Computed values

At the GGA-PBEsol level, Ag₅FCl₄ [No. 139] ((100) in-plane biaxial strain of +3%, no out-of-plane cell relaxation) shows a calculated minimum vertical band gap of 1.034 eV.
At the r2SCAN+rVV10 level, InGa₂As₂Sb [No. 44] shows a volume of 26 Å3/atom.
According to GGA-PBE, the titanium tin oxide Ti₂Sn₃O₁₀ [No. 136] has a volume of 12 Å3/atom.
According to LAK, intermetallic Fe₂Mn [No. 139] (-1.5% uniaxial strain parallel to [110]) has a net spin moment of 3.2 μB per atom.
According to GGA-PBEsol, intermetallic MnZn [No. 221] has a heat of formation of 0.1 eV atom⁻¹.
According to optB88-vdW, V3B4 [Immm] (-0.8% biaxial strain in the (001) plane) has a density of states within about 0.2 eV of the Fermi energy of 0.420 states/eV per atom, a ΔE vs. the undeformed cell of 2.332 meV per atom and an average in-plane normal stress (+ tensile, − compressive) of -5.349 GPa.
According to GGA-PBE, the calcium cadmium fluoride CaCdF₄ [No. 65] (remark: doubtful; without LO-TO splitting) has a highest optical phonon frequency at Γ of 445 cm⁻¹.
According to GGA-PBE, Zn₄S₂SeTe [No. 156] (ordered, space group P3m1, 10% unlike pairs) has a total energy minus that of the P3m1 configuration in which 20% of pairs are unlike of 0.188 meV per atom.
At the PET-OMat-S+D3(BJ) (machine-learned potential) level, Na₃HI₂ [No. 123] shows a volume of 31 Å3/atom.
At the MACE-MPA-0 (machine-learned potential) level, the lanthanum iron aluminum oxide La₂FeAlO₆ [No. 123] shows a polycrystalline shear modulus in the Voigt-Reuss-Hill approximation of 103.1 GPa, a VRH Young's modulus of 259.4 GPa, an elastic constant C11 of 307.1 GPa, an elastic constant C12 of 111.7 GPa, an elastic constant C13 of 116.7 GPa and an elastic constant C33 of 300.4 GPa.
At the PW91 level, A15 Mo₃Ga [No. 223] (biaxially strained by +1.5% in the (001) plane) shows a density of states within about 0.2 eV of the Fermi energy of 0.475 states/eV per atom.
According to r2SCAN+D3(BJ), NbOCl3 [P-421m] (+3.6% uniaxial strain along [100]) (remark: doubtful) has a unit cell dimension c of 3.877 Å, an average distance from each atom to its closest neighbor of 2.135 Å, a shortest Nb nearest-neighbour distance of 1.784 Å and a distance from niobium to the furthest atom in its first coordination sphere of 1.784 Å. When unstrained NbOCl3 (P-421m) is measured, a = 10.896, c = 3.948 Å (diffraction).
At the r²SCAN level, AlScSi2O7 [C2] shows a calculated energy gap of 5.3 eV.
At the PBE+D3 level, SnSSe [No. 186] (biaxially strained by -0.75% in the (0001) plane) shows a volume of 25 Å3/atom.
At the vdW-DF2 level, Sn₄S₃Se₂Te₃ [No. 6] (-3.6% uniaxial strain parallel to [010]) shows a density of states within about 0.4 eV of the Fermi energy of 0.339 states/eV per atom.
According to GLLB-SC, InAlSeTe [P3m1] (+0.8% biaxial strain in the (0001) plane) has an orientationally averaged effective hole mass (harmonic average) of 0.419 mₑ.
At the r²SCAN level, γ-Ni shows a net spin moment of 0.7 μB per atom. In the lab, it shows a saturation moment per atom of 0.606 μB (at absolute zero).
According to optB86b-vdW, intermetallic Na₂CdSn [No. 194] has a volume of 27 Å3/atom. As measured, Na2CdSn (P63/mmc) has a volume of 27.25 Å³/atom (diffraction).
According to GGA-PBEsol, AgCdN [P-6m2] has an elastic constant C33 of 260.5 GPa and an elastic constant C44 of 14.58 GPa.
At the r²SCAN level, the sodium tantalum niobium oxide Na₂TaNbO₆ [No. 146] shows a calculated minimum vertical band gap of 3.288 eV.
At the PBE0 level, the scandium indium gallium oxide ScInGa₂O₆ [No. 146] (biaxially strained by +0.75% in the (0001) plane) shows a calculated energy gap of 5.1 eV.
At the GGA-PBEsol level, Sb₂WO₆ [No. 41] (biaxially strained by +1.5% in the (010) plane) shows a ΔE vs. the undeformed cell of 1.720 meV per atom and an average in-plane normal stress (+ tensile, − compressive) of 1.304 GPa.
According to r²SCAN, the hafnium tin oxide HfSnO₄ [No. 65] has a calculated energy gap of 2.8 eV.
According to PET-OMat-S (machine-learned potential), ordered AlAs₀.₅Sb₀.₅ [No. 115] has a polycrystalline shear modulus in the Voigt-Reuss-Hill approximation of 32.76 GPa, a VRH Young's modulus of 82.57 GPa, an elastic constant C11 of 107.6 GPa, an elastic constant C12 of 22.59 GPa, an elastic constant C13 of 42.12 GPa and an elastic constant C33 of 87.74 GPa.